DFT results

CaGeI4 [C2/m] | r2SCAN+rVV10 | D_calc: 4.53 g cm⁻³ | ΔE vs. competing phases: 7 meV per atom | atomization energy per atom: 3.09 eV/atom
indium gallium tin telluride InGaSnTe [Cc, no. 9] | r2SCAN+rVV10 | bulk modulus: 42 GPa
B2 IrAl [Pm-3m] | PBEsol | V/N: 13 Å³ per atom
Bi2OS2 [P4/nmm, no. 129] | vdW-DF3-opt2 | calculated bandgap energy: 0.9 eV [experimental value: optical gap 0.99 eV (from a Tauc plot that assumes a direct transition, at an unstated temperature, by diffuse reflectance, on a powder)]
indium gallium telluride InGa2Te3 [C2/m, no. 12] | HSE06 | calculated E_g^dir: 1.89 eV | calculated band gap with SOC: 1.77 eV | D_calc: 4.99 g cm⁻³ | ΔE vs. competing phases: 17 meV per atom
LiInP2Se6 [C2, no. 5] | HSE06+D3 | magnetic moment per atom: 0.0 μB per atom
marcasite FeTe2 | r2SCAN | V/N: 21 Å³ per atom [experimental value: volume 21.44 Å³/atom (diffraction)]
M-YTaO4 | HSE06 | magnetic moment per atom: 0.0 μB per atom
mercury beryllium sulfide HgBeS2 [I-42d, no. 122] | r2SCAN | α_V/3 at 300 K (r2SCAN, full QHA): 8.3 10⁻⁶/K | degree of cancellation of the positive thermal expansivity contribution by negative-γ phonon modes at T = 300 K (r2SCAN meta-GGA): 1 %
perovskite LaYO3, interstitial Ag | the study of a defect (r2SCAN, against HSE06's band edges) | ΔE_f of the defect at midgap under optimal growth conditions for its formation: 4.11 eV | formation energy of the interstitial with the Fermi level at midgap, referenced to the pure element: 4.11 eV
monoclinic Nb6C5 (10-1) surface | r2SCAN | surface energy σ: 2.0 J m⁻²
Ag2InBSe4 [I-4] | r2SCAN (remark: no self-trapped carrier was found) | STH binding energy: 0.00 eV